According to hybrid DFT (HSE06), Mo2RuNi(100) surface (I4/mmm) (slab thickness = 7.6 Å) has a work function of 4.42 eV. According to BEEF-vdW, the (010) surface of Pb2SeTe (C2/m) (11.1 Å film) has a theoretical direct band gap of 0.462 eV. In experiments on bulk PbSe0.5Te0.5 (alloy, Fm-3m), the band gap is 0.3 eV (300 K, optical gap). At the rev-vdW-DF2 level, In4PSb3(11-20) surface (R3m) (slab thickness = 11.2 Å) shows an IP of 4.79 eV. According to DFT (r2SCAN), GaPt3Ag12 (Im-3m) has an E_form of -0.02 eV/atom. At the r2SCAN+D3(BJ) level, a neutral Cd vacancy defect (site 1 of 2) in Cd3ZnS4 (Amm2) (supercell size: 32 atoms, reference: pure elements) shows a formation energy E_f of 4.44 eV. According to hybrid DFT (HSE06), beta-Er2Si2O7(110) surface (slab thickness = 5.3 Å) has a theoretical bandgap of 5.14 eV. According to DFT (PBEsol), AgInSeTe(11-20) surface (R3m) (slab thickness = 8.9 Å) has a surface energy γ of 0.18 J m⁻². At the DFT (r2SCAN) level, Co incorporated on the Fe sublattice in Ti2FeIr (P4/mmm) (substituted fraction x = 1/8) shows a density of electronic states g(E) within roughly 0.4 eV on either side of the Fermi level of 0.581 states/eV per atom, a spin polarisation near the Fermi level of 30.89 %, a M_tot per cell of 6.422 μB and a largest atomic spin magnetic moment of 1.768 μB. According to hybrid DFT (HSE06), Ge incorporated on the Si sublattice in Cu4NiSi2S7 (P1) (substituted fraction x = 1/4) has a density of electronic states g(E) within roughly 0.4 eV on either side of the Fermi level of 0.008 states/eV per atom, a M_tot per cell of 4 μB and a largest atomic spin magnetic moment of 1.451 μB. At the hybrid DFT (HSE06) level, Ga substituting for Hg in Cd5HgSeTe5 (P3m1) (1 in 4) (remark: doubtful: a missing or small moment may come from starting with too little spin, or none) shows a theoretical largest energy gap near the Fermi level of 0.703 eV, a theoretical electronic gap between occupied and empty levels of 0.000 eV, a M_tot per cell of 0.000 μB and a largest atomic spin magnetic moment of 0.000 μB. According to r2SCAN+D3(BJ), ZrPt2Se5Te (Cm) (remark: doubtful) has an average electron effective mass of 1.54 m_e. At the DFT (PBEsol) level, Zr2AuAl2 (P4/mbm) shows an atomic volume of 18.4 Å³ per atom. At the BEEF-vdW level, Rh5Al(010) surface (Cmmm) (slab thickness = 11.4 Å) shows a theoretical bandgap of 0.00 eV. At the OFR2 level, the (100) surface of Ca6Zn5Sn (Immm) (7.7 Å film) (remark: doubtful: it includes the strain energy of another functional's geometry) shows a surface energy γ of 0.74 J m⁻². According to DFT (PBEsol), a neutral Te vacancy defect in MgTl2SiTe4 (I-42m) (supercell size: 32 atoms, reference: pure elements) has a formation energy E_f of 1.84 eV. According to rMS-RPBEl, Nb2Mo3 (R-3m) has a density of electronic states g(E) within roughly 0.2 eV on either side of the Fermi level of 0.557 states/eV per atom. According to rev-vdW-DF2, the (10-10) surface of LaScCu4 (P6/mmm) (7.3 Å film) has a density of electronic states g(E) within roughly 0.2 eV on either side of the Fermi level of 0.795 states/eV per atom. At the hybrid DFT (HSE06) level, As incorporated on the Se sublattice in CdHg3SeTe3 (R3m) (substituted fraction x = 1/4) (remark: doubtful: it includes the strain energy of another functional's geometry) shows a substitutional energy of 1.44 eV. According to DFT (PBEsol), SrLa5In4 (P4/mmm) has a density of electronic states g(E) within roughly 0.4 eV on either side of the Fermi level of 1.056 states/eV per atom. According to PET-OMat-S (machine-learned potential), the (10-11) surface of W7Ni6 (R-3m) (8.1 Å film) has a surface energy γ of 2.99 J m⁻². According to HSE12s, the (110) surface of CsCl2 (I4/mmm) (10.0 Å film) has an electron affinity (EA) of 2.70 eV. At the BEEF-vdW level, Bi incorporated on the As sublattice (site 1 of 3) in B6PAs3Sb2 (P3m1) (substituted fraction x = 1/12) shows a theoretical largest energy gap near the Fermi level of 0.600 eV and a theoretical electronic gap between occupied and empty levels of 0.600 eV. According to hybrid DFT (HSE06), Ta5W(110) surface (P4/mmm) (slab thickness = 6.9 Å) (remark: doubtful: it includes the strain energy of another functional's geometry) has a surface energy γ of 2.81 J m⁻². At the DFT (r2SCAN) level, the (100) surface of Ni2GaGe2 (Pmmn) (8.0 Å film) shows a work function of 4.69 eV.